DFT-r2SCAN gives TiCoAs [Pnma, no. 62] a D_calc of 7.57 g/cm³, a cohesive energy Ec of 4.86 eV atom⁻¹ and a DOS at the Fermi level of 0.189 per eV per atom.
DFT-HSE06 gives Tl3NbO4 [Imm2, no. 44] a computed band gap of 3.35 eV.
DFT-r2SCAN predicts that CsCo2TaSe6 [C2, no. 5] (no spin) has a ΔHf of -0.74 eV atom⁻¹.
r2SCAN+rVV10 predicts that Cs2CuHCl6 [I4/mmm, no. 139] has a ΔHf of -1.39 eV atom⁻¹.
DFT-r2SCAN predicts that Li2BeZnAs2 [P-4m2, no. 115] has a computed band gap of 1.31 eV.
r2SCAN+rVV10 predicts that Pb6MoO6(BO3)2 [Cmcm, no. 63] has a highest value of the Brillouin figure n⁷p²/(ρv) of 671 10⁻⁹ m² s/kg, a pressure coefficient of the mean refractive index of 26.33 10⁻³ per GPa, a largest stress-optical coefficient of 15.7 per TPa and a maximum M2 (longitudinal acoustic mode) of 53.5 10⁻¹⁵ s³/kg.
DFT-HSE06 predicts that BaPbF4 [R-3m, no. 166] has a cell volume per atom of 18.7 A^3/atom.
DFT-r2SCAN predicts that AgZn2InS4 [I-42m, no. 121] has an optical dielectric constant of 6.00, a frequency of the lowest-lying optical mode of 56 cm⁻¹, an ω_max(Γ) with LO–TO splitting of 356 cm⁻¹, a greatest of the three principal refractive indices of 2.47 and an average Born effective charge of In of 2.88 e.
phonons alone in r2SCAN, at 300 K gives ScRh3 [Pm-3m] an electron MFP at 300 K from r²SCAN of 6.6 nm.
DFT-HSE06 predicts that Nb2NF7 [C2/m, no. 12] has a computed band gap of 4.41 eV.
r2SCAN+D4 predicts that hafnium nitride iodide [P21/m, no. 11] has a minimum optical phonon frequency at q = 0 of 31 cm⁻¹ and an ω_max(Γ) with LO–TO splitting of 775 cm⁻¹.
DFT-r2SCAN gives LiMg2Sb [Fm-3m] a cell volume per atom of 22.7 A^3/atom.
DFT-r2SCAN gives Cs4Mo3Re2O18 [C2/c, no. 15] a ΔHf of -2.14 eV atom⁻¹.
r2SCAN+rVV10 gives NaAu3S2 [P-3m1, no. 164] a ΔHf of -0.28 eV atom⁻¹.
DFT-HSE06 predicts that thallium cadmium chloride [Pnma, no. 62] has a computed smallest direct band-gap energy Eg,dir of 4.30 eV and a computed band gap with SOC of 3.75 eV.
r2SCAN+rVV10 predicts that silver indium selenide [R-3m, no. 166] has a D_calc of 7.13 g/cm³, a decomposition energy (negative if stable) of 23 meV/atom and a cohesive energy Ec of 3.28 eV atom⁻¹. When AgInSe2 (I-42d) is measured, the cohesive energy is 3.122 eV per atom (mass spectrometry). When AgInSe2 (chalcopyrite, I-42d) is measured, the density is 5.81 g/cm³ (X-ray).
phonons alone in PBEsol, at 300 K predicts that SrPtSb [P-6m2, no. 187] has an electron λ_mfp(300 K) of 5.8 nm.
PBEsol with the coupling to phonons gives Li2AuSn [F-43m] a γ of 3.30 mJ/(mol K²).
PBEsol, harmonic predicts that Ba3BiN [R3m, no. 160] (element: Ba) has a lowest zone-centre optic phonon frequency in PBEsol (negative values denote imaginary modes) of 35 cm⁻¹, an ω_max(Γ) (PBEsol, no NAC) of 224 cm⁻¹, a minimum phonon wavenumber over wave vectors that double the unit cell (DFT-PBEsol, negative when imaginary) of 18 cm⁻¹, a largest imaginary phonon frequency from PBEsol (shown as negative, 0 if none) of 0 cm⁻¹, a maximum lattice vibrational frequency at the PBEsol level of 381 cm⁻¹ and an average phonon frequency (PBEsol) of 111 cm⁻¹.
r2SCAN+rVV10 predicts that AgAu(SeO4)2 [P-1, no. 2] has a cell volume per atom of 13.5 A^3/atom.
DFT-r2SCAN predicts that lead(II) bromide [P21/m, no. 11] has a cell volume per atom of 34.1 A^3/atom. When PbBr2 (Pnma) is measured, the volume is 30.34 Å³/atom (diffraction).
r2SCAN+rVV10 gives Ba2Cu2I [P-6m2, no. 187] a computed band gap of 0.00 eV.
DFT-PBE gives SrSn2As2 [R-3m, no. 166] a computed band gap of 0.00 eV.
DFT-r2SCAN gives lithium metagermanate [P61, no. 169] a dh of 3.2 pC/N, a lowest principal piezoelectric d coefficient (E ∥ polar axis) of -6.7 pC/N, a max. piezoelectric shear coefficient d_shear of 18.7 pC/N and a maximum thickness-shear mode (TSM) coupling k² of 14.9 %.